Simulation summary

1. YLuO3 (P3m1): SevenNet-l3i5 (machine-learned potential) bulk modulus K 145 GPa
2. ordered Hf0.5Zr0.5O2 (Pc, #7), biaxial ε_∥ = -1%, (001) plane: PET-MAD-S 1.6 (machine-learned potential) mean atomic volume 11.1 A^3/atom
3. InGaSeTe (R3m, #160), -3% biaxial strain in (0001), no Poisson relaxation: PBE+D3(BJ) lowest optical phonon frequency at Γ (imaginary shown as negative) 42.48 cm-1
4. TeMoO6 (P21/m): SevenNet-l3i5 (machine-learned potential) bulk modulus K 141 GPa
5. ordered MoS0.5Se1.5 (P-3m1, #164): optB88-vdW E_f -0.75 eV atom⁻¹
6. rhombohedral germanium telluride: PW91 calculated VBM–CBM gap 0.58 eV [expt.: band gap 0.6 eV (distorted rock salt)]
7. CaNi2P2 (I4/mmm): PET-MAD-S 1.6 (machine-learned potential) lowest optical phonon frequency at Γ (imaginary shown as negative) 122.3 cm-1
8. KLaZr2O6 (Amm2, #38): GGA-PBEsol hole effective mass (harmonic mean over directions) 1.422 m₀
9. ordered Sn0.5Si0.5O2 (I-4, #82): GGA-PBE (remark: doubtful) hole effective mass (harmonic mean over directions) 4.465 m₀
10. Mg2ZnO3 (I4/mmm, #139), uniaxial strain ε = -0.8% along [100]: GGA-PBEsol (remark: without LO-TO splitting) maximum zone-center phonon frequency (no LO-TO splitting) 556 cm-1
11. K5AuSb2 (R-3m, #166): GGA-PBE E_f -0.48 eV atom⁻¹
12. TiNbSi2 (Pmmm, #47), uniaxial strain ε = +1.5% along [010]: DFT-LDA mean atomic volume 14.6 A^3/atom